Formula, Space group, Case, Theory, Mean atomic volume [A^3/atom], experimental value
magnesium cyanamide, R-3m, -1% [11-20] uniaxial strain, LDA, 10, -
ZrPt6Si4, P-6m2, -, AM05, 15, -
C1 Ge2 Pb2 Ta1, I-4m2, -, optB88-vdW, 24, -
Ac1 K2 La1 Te4, P2/m, -, SOGGA, 38, -
Au2 Pt1, C2/m, -, EAM (force field), 16, -
ScHfIrRh, F-43m, -, HSE06, 17, -
S2 Sn1 Zn1, P-3m1, -, r²SCAN, 20, -
Pt1 V1, P21/m, -, CHGNet 0.3.0 (machine-learned potential), 14, Pt1 V1 (P4/mmm): volume 14.08 Å³/atom (diffraction)
sodium lanthanum titanate, R3, -, PBEsol, 11, -
AgNCO, Cmcm, +0.8% biaxial strain in the (010) plane, r2SCAN+D3(BJ), 15, -
B6 Ni5 Pd1, Cm, -, r²SCAN, 9, -
zinc-blende indium nitride, -, (110) in-plane biaxial strain of -1.5%, HSE12s, 15, unstrained InN (P63mc): volume 15.39 Å³/atom (diffraction)